Computed values

With r2SCAN, we obtain for Zn2Ag9Sr3 (#71) a volume of 22 A^3/atom.

Calculations on LiNa2K3TeO6 (#9) with r2SCAN yield a volume of 14 A^3/atom. Measurements on LiNa2K3TeO6 (Cc) find a volume of 14.36 Å³/atom (diffraction).

Calculations on CrK2Br6 (#225) with r²SCAN+U+rVV10 yield a volume of 29 A^3/atom.

Calculations on knebelite (FeMnSiO4) with r²SCAN+U yield a volume of 11 A^3/atom.

With r²SCAN+U, we obtain for WNa3F8 (#15) a volume of 12 A^3/atom.

With r²SCAN+U, we obtain for ordered Sr0.5Ca0.5MnO3 (#65) a volume of 11 A^3/atom.

With r²SCAN+rVV10, we obtain for C6H8ClNO (#14) a volume of 9 A^3/atom. Measurements on it find a volume of 9.85 Å³/atom (173 K, diffraction).

With r²SCAN+rVV10, we obtain for SnAlPo (#166) a volume of 34 A^3/atom.